First-principles data

Ag2LaCu (F-43m) by PBEsol => calculated bandgap energy 0.00 eV
WF3 (C2/m, monoclinic), +0.8% (001) biaxial strain by rVV10 => calculated bandgap energy 0.53 eV
wurtzite CdS (P63mc, hexagonal), +3% (0001) biaxial strain by PBEsol+D3 => calculated bandgap energy 1.22 eV [expt.: unstrained CdS (wurtzite, P63mc): band gap 2.5 eV]
ZrMoN (P4/nmm, tetragonal) by HSE06 => calculated bandgap energy 0.00 eV
Ba3SrNb2O9 (P-3m1, trigonal), +2.4% (0001) biaxial strain by M08-SO => calculated bandgap energy 7.16 eV
KIn3As2Te2 (P-4m2, tetragonal) by PBEsol (remark: doubtful: the gap is so narrow that the bands may be crossed or inverted) => calculated bandgap energy 0.10 eV
Mo3PtGeSi3 (P4mm, tetragonal) by AM05 => calculated bandgap energy 0.00 eV
PbGe4SSe4 (R3m, rhombohedral) by HSE06 => calculated bandgap energy 0.79 eV
half-Heusler YNiBi (F-43m, cubic), at 2 GPa by HSE06 (remark: doubtful: the run may have ended in a false, metastable or unconverged electronic or spin state) => calculated bandgap energy 0.36 eV
Pt4Te4SSe3 (Cm, monoclinic) by HSE06 => calculated bandgap energy 0.00 eV
HfTiS4 (P-3m1, trigonal), +2.4% (0001) biaxial strain by LDA+SOC => calculated bandgap energy 0.23 eV
chalcopyrite ZnGeP2 (I-42d), -1.5% biaxial strain in the (001) plane, other dimensions held by HSE06 => calculated bandgap energy 1.88 eV [expt.: unstrained ZnGeP2 (I-42d): band gap 2.0 eV (single crystal, absorption edge and electroreflectance)]